Simulation summary

| Crystal | Space group | Case | experiment | Method | Remark | Result |
|---|---|---|---|---|---|---|
| Ag3HfLiSe4 | No. 215 | - | - | LDA+U | - | calculated smallest direct gap 1.341 eV |
| BaNb2O6 | C2/m | - | BaNb2O6 (C2221): band gap 3.77 eV (powder, diffuse reflectance) | hybrid DFT (HSE06) | - | calculated smallest direct gap 5.137 eV |
| HfSn2S2Se4 | P3m1 | - | - | hybrid DFT (HSE06) | - | calculated smallest direct gap 1.721 eV; direction-averaged hole mass mh (harmonic mean) 0.575 m₀ |
| BaFScSi | No. 129 | under biaxial strain of -1.5% in the (100) plane | - | HISS | doubtful: the k-points may have missed a band edge, or a crossing of bands | calculated smallest direct gap 1.594 eV |
| LiO6Sc2Ta | No. 146 | under biaxial strain of +0.75% in the (0001) plane | - | r2SCAN+D3(BJ) | - | calculated smallest direct gap 4.777 eV |
| Rb2S4ScY | No. 164 | with the lattice vectors of Cs2YScS4 | - | MS-PBEl | - | calculated smallest direct gap 2.938 eV |
| AlGaN2 | No. 160 | - | - | hybrid DFT (HSE06) | - | calculated smallest direct gap 3.882 eV |
| AlB4N5 | No. 119 | - | - | DFT (PBEsol) | - | calculated smallest direct gap 3.542 eV |